Formula, Space group, System, experimental value, Theory, Remark, Result
Sn2PbSTe2, Cm, -, -, PET-OMat-S (machine-learned potential), -, mean atomic volume 31 Å3/atom
palladium, -, -, "plasma energy = 6.5 eV (crystalline, Drude fit)", DFT-r2SCAN, -, density of states N(E) averaged over approximately E_F ± 0.2 eV 2.169 states/eV per atom; average band velocity magnitude at E_F 2.900 10⁵ m/s; Drude plasma energy ħω_p averaged over directions 7.279 eV; ⟨ρλ⟩ (orientational average) 4.497 10⁻¹⁶ Ω m²
Ag2 Mg1 Sn1 Te4, No. 82, -, -, DFT-HSE06, -, calculated band gap E_g 1.1 eV
Al5 As4 Bi3 In2, No. 160, +1.6% uniaxial strain along [1-100], -, DFT-r2SCAN, -, mean atomic volume 28 Å3/atom
Mo6 Ta2 Zr1, No. 162, -, -, PET-OMat-S (machine-learned potential), -, arithmetic mean of the Voigt and Reuss shear moduli 75.23 GPa; Hill Young's modulus E_H 201.5 GPa; C11 314.1 GPa; C12 159.3 GPa; C13 168.5 GPa; C33 264.6 GPa
barium indate, No. 123, -, "Ba2In2O5 (Ima2): optical gap = 2.94 eV (at an unstated temperature, by diffuse reflectance spectroscopy, on a polycrystal)", DFT-HSE06, -, calculated band gap E_g 1.4 eV
N3 V2 Zr1, No. 155, -, -, SCAN+rVV10, -, density of states N(E) averaged over approximately E_F ± 0.4 eV 0.453 states/eV per atom
Ba1 La2 Mg3, No. 123, "-4.5% uniaxial strain along [110], other dimensions held", -, DFT-HSE06, without LO-TO splitting, highest-frequency Γ mode without LO–TO splitting 222 cm-1
Ir3 Ru1 Sr8, No. 221, -, -, DFT-PBEsol, -, mean atomic volume 30 Å3/atom
Al2 Ga1 P1 Sb2, No. 156, -, -, DFT (LDA), doubtful: it includes the strain energy of another functional's geometry, formation energy -0.2 eV/atom
Cs1 In2 K1 O2, No. 8, -, -, DFT-HSE06, -, calculated band gap E_g 1.2 eV
Ni2 Ru1 V1, No. 123, -, -, DFT-PBEsol, -, formation energy -0.2 eV/atom